First-principles data

| crystal | symmetry | case | measured | theory | remark | result |
|---|---|---|---|---|---|---|
| Na2CuSbS4 | Amm2 | - | - | DFT-r2SCAN | - | density of states within about 0.4 eV of the Fermi energy 0.537 states/eV per atom; E − E(I-42m ordering) 132.0 meV atom⁻¹ |
| Cd5S2Se3 | I4/mmm | -3.6% uniaxial strain along [001] | - | DFT-r2SCAN | - | unit-cell edge length a 4.012 Å; unit cell dimension c 26.95 Å; mass density 6.609 g/cm^3; mean nearest-neighbour (NN) spacing 2.657 Å; shortest Cd–neighbor distance in the first coordination shell 2.582 Å; longest Cd–neighbour distance in the first coordination sphere 2.837 Å |
| Ti4N5 | I4/m | [110], [001] shear strain component = +1.8% | - | GFN1-xTB (tight binding) | - | energy relative to the unstrained structure 1.029 meV atom⁻¹; shear stress τ 1.950 GPa |
| PuRh2Si2 | I4/mmm | +3% isotropic strain within the (100) plane | - | DFT-r2SCAN | not the ground state | magnetic moment 1.10 μB/atom |
| AlBPSb | Pm | -1% isotropic strain within the (001) plane | - | DFT-r2SCAN | doubtful: the k-mesh, or the interpolation on it, may be too coarse | density of states within about 0.2 eV of the Fermi energy 0.111 states/eV per atom |
| Sr4Sn3O10 | I4/mmm | biaxially strained by +2.4% in the (100) plane, cell otherwise fixed | - | DFT-PBEsol | - | electron band mass 0.27 mₑ |
| RuAuCu4 | Pmmm | - | - | PET-OMat-S (machine-learned potential) | - | lowest zone-center optical phonon frequency (negative if imaginary) 57.46 cm⁻¹ |
| ordered Si0.375Ge0.625 | R3m | +3% isotropic strain within the (0001) plane | - | Tersoff (force field) | - | volume per atom 22.6 Å3/atom |
| MnGeF6 | P-1 | - | - | HSEsol | - | magnetic moment 0.00 μB/atom |
| TaPd12 | Im-3 | - | - | PET-OMat-S (machine-learned potential) | - | speed of sound (longitudinal, polycrystalline) 4.211 km s⁻¹; transverse wave speed c_T in a polycrystalline solid 1.792 km s⁻¹; θ_D from elastic constants 239.2 K |
| KLaZrSnO6 | P-421m | - | - | DFT-HSE06 | - | calculated energy band gap 4.57 eV |
| Ti3Sn | Pm-3m | - | - | OFR2 | - | volume per atom 17.6 Å3/atom |
| Nb5O2 | I4/mmm | - | - | HSE06+D3(BJ) | - | density of states within about 0.2 eV of the Fermi energy 0.466 states/eV per atom; isotropic shear modulus μ (Hill approximation) 78.99 GPa; isotropic Young's modulus in the Voigt–Reuss–Hill (VRH) scheme 214.1 GPa; elastic constant C11 367.0 GPa; elastic constant C12 235.0 GPa; elastic constant C13 139.5 GPa |
| Ti2Rh | I4/mmm | at 7.5 GPa | - | r²SCAN+SOC | - | density of states within about 0.2 eV of the Fermi energy 0.391 states/eV per atom; avg. Fermi velocity v_F 4.794 10⁵ m/s |
| LaCoSb | I41md | in the LaCoAs lattice | - | PBEsol+DMFT | - | max. long-lived d moment (PM state) 0.295 μ_B; largest instantaneous d-electron local moment 1.399 μ_B; quasiparticle mass enhancement 1/Z 1.408 |
| Y2MnNi4P3 | P-4m2 | - | - | MACE-MPA-0 (machine-learned potential) | - | bulk modulus K 143 GPa |
| InGaMgSe4 | R3m | - | - | SevenNet-l3i5 (machine-learned potential) | - | volume per atom 27.7 Å3/atom |
| Sc2MnTeO8 | Cmmm | antiferromagnetic order between adjacent (110) planes | - | DFT-PBEsol | - | E_onset (α = 10 μm⁻¹) 2.488 eV; R at 589 nm 23.65 %; n(589 nm) 2.839; extinction coefficient at 589 nm 0.369; n(193 nm) 1.823; extinction coefficient at 193 nm 1.353 |
| MnAl | P4/mmm | spin spiral, turn angle 120° | - | DFT-PBEsol | - | mean nearest-neighbour (NN) spacing 2.579 Å |
| In2Ga5P7 | R3m | +4.5% strain along the [0001] axis, no transverse cell relaxation | - | GAM | - | calculated energy band gap 0.98 eV |
| Ti3Ge2SiN8 | R3m | - | - | DFT-r2SCAN | - | volume per atom 10.1 Å3/atom |
| La2FeHgO6 | R-3 | - | - | PET-OMat-S (machine-learned potential) | without LO-TO splitting | highest Γ-point phonon frequency 508 cm⁻¹ |
| CuMnO2 | P-1 | +2% strain along the [100] axis, no transverse cell relaxation | - | DFT-r2SCAN | doubtful: two programs disagree under PBEsol | energy relative to the unstrained structure 3.266 meV atom⁻¹ |
| C4H10Cl2N10Zn | C2/c | 12 GPa | - | HISS | - | electron band mass 3.45 mₑ |
| ordered Mg0.5Cd0.5Te | P4/mmm | - | - | DFT-HSE06 | - | density of states within about 0.2 eV of the Fermi energy 0.227 states/eV per atom; avg. Fermi velocity v_F 3.613 10⁵ m/s; isotropic shear modulus μ (Hill approximation) 27.56 GPa; isotropic Young's modulus in the Voigt–Reuss–Hill (VRH) scheme 70.30 GPa; elastic constant C11 87.16 GPa; elastic constant C12 35.46 GPa |
| Li2MgSiTe4 | I-4 | - | - | HSE12 | - | volume per atom 30.5 Å3/atom |
| TiS2 | P63mc | - | TiS2 (P-3m1): band gap = 0.2 eV (approximate, degenerate semiconductor) | GW (G0W0 from HSE06) | - | calculated energy band gap 0.98 eV |
| pyrite-type PbO2 | Pa-3 | - | PbO2 (P42/mnm): volume = 13.87 Å³/atom (diffraction) | PET-OMat-S (machine-learned potential) | - | volume per atom 13.5 Å3/atom |
| Al4SnGeTe2 | I-4 | -1.2% [110] uniaxial strain | - | DFT-r2SCAN | doubtful | electron band mass 0.23 mₑ |
| Gd2Ni8PbGe | Immm | - | - | DFT-r2SCAN | - | volume per atom 14.8 Å3/atom |
| C14H14B2N2O12Pt | P-1 | at 1.5 GPa | - | r²SCAN+D3(BJ) | - | lowest zone-center optical phonon frequency (negative if imaginary) 41.72 cm⁻¹ |
| hcp Co | P63/mmc | - | ordered moment = 1.72 μB (for Co, 0 K, neutron diffraction) | PBEsol+SOC | - | density of states within about 0.2 eV of the Fermi energy 0.861 states/eV per atom; maximum local spin moment 1.551 μ_B; highest atom-resolved orbital moment m_L in absolute value 0.067 μ_B |